Computed values

vdW-DF-cx predicts that cubic Laves phase ZrV2 has a density of states within about 0.2 eV of the Fermi level of 2.024 states/eV per atom.
PBEsol gives Li2NiIn in F-43m (on the lattice of Li2PdIn) a lowest optical phonon at the zone centre (negative if imaginary) of 127.8 cm⁻¹.
optB88-vdW predicts that orthorhombic Ta2NbWAl12 in Pmmm (P = 20 GPa) (remark: doubtful) has a density of states within about 0.4 eV of the Fermi level of 0.199 states/eV per atom.
PBEsol gives Sr4GeSeTe4 in R3m a mean electron effective mass of 0.25 electron masses.
PBE+D3(BJ) predicts that α-AuSe in C2/m (started as C2/m (form 2)) has a calculated band gap of 0.0 eV. Measurements on AuSe (α, C2/m) find a band gap of 0.6 eV (bulk).
PBEsol gives monoclinic AgAlAs2P2 in C2 a volume of 20 Å³ per atom.
HSE06 gives a freestanding sheet of Bi2Al2As3Br3 (remark: doubtful) an ionization potential of 5.6 eV.
PBE gives tetragonal In2CN in P4/mmm a lowest optical phonon at the zone centre (negative if imaginary) of 111.8 cm⁻¹.
PET-OMAD-S (machine-learned potential) predicts that WHf2SiO8 in Pm (at 4.5 GPa) has a volume of 11 Å³ per atom.
r²SCAN predicts that orthorhombic Rb2MnS2 in Ibam (remark: not the ground state) has a lattice constant a of 7.085 Å, a lattice constant b of 13.24 Å, a lattice constant c of 6.392 Å, a density of 3.211 g/cm³ and a mean distance to the nearest neighbour of 2.809 Å. When it is measured, a = 7.119, b = 13.14, c = 6.295 Å (diffraction, on the paper's own axes).
LDA gives Ti2TaWCo8 in P3m1 (remark: doubtful: it includes the strain energy of another functional's geometry) a formation energy of -0.3 eV per atom.
GFN1-xTB (tight binding) gives 3R-MoS2 in R3m (+2.4% uniaxial strain along [11-20]) (remark: doubtful: it relaxed to a cell whose proportions differ from the given one's by over 8%) a calculated smallest direct gap of 1.274 eV.
PBE predicts that triclinic NaMnO2 (sodium manganese(III) oxide) in P-1 has a largest spin moment on one atom of 3.508 μB. Experiment gives it an ordered moment of 2.92 μB (for Mn, neutron powder diffraction).
r²SCAN gives MgZn3O4 in Cm (+1.2% biaxial strain in the (100) plane) an energy relative to the unstrained cell of 2.220 meV/atom and a mean in-plane stress, positive in tension of 2.476 GPa.
revPBE predicts that CsCl-type ruthenium monosilicide (at the lattice parameters of RuAl) (remark: doubtful) has a mean Fermi velocity of 7.981 10⁵ m/s.
PBE0 predicts that cubic YPtSb (yttrium platinum antimonide) in F-43m has a calculated band gap of 1.6 eV. In experiments on it, the band gap is 0.16 eV (high-temperature resistivity).
WC gives tetragonal TaWAl6 in P4/mmm a calculated band gap of 0.0 eV.
PBE+D4 predicts that cubic AlN (aluminium nitride) in F-43m (+0.75% [111] uniaxial strain) has a static dielectric constant of 8. As measured, AlN (F-43m) has a static permittivity of 8.07 (film, from the ellipsometric dielectric function).
LDA gives CsCl-type IrAl a volume of 13 Å³ per atom.
r²SCAN predicts that a freestanding sheet of ordered SnS0.5Se1.5 has a hole mass (harmonic mean over directions) of 0.415 m_e.
BLYP predicts that orthorhombic Cd2CrGe2 in Imm2 has a net magnetic moment of 0.8 μB per atom.
PBEsol predicts that a sheet of PbBi2Te4 has an electron affinity of 4.4 eV.
PBE+D3(BJ) gives cubic AlSb (aluminium antimonide) in F-43m a bulk modulus of 56 GPa. In the lab, AlSb (F-43m) shows a bulk modulus of 58.2 GPa.
r²SCAN predicts that hexagonal W5Ge3 in P63/mcm (+2.25% biaxial strain in (0001), no Poisson relaxation) has a density of states within about 0.4 eV of the Fermi level of 0.700 states/eV per atom.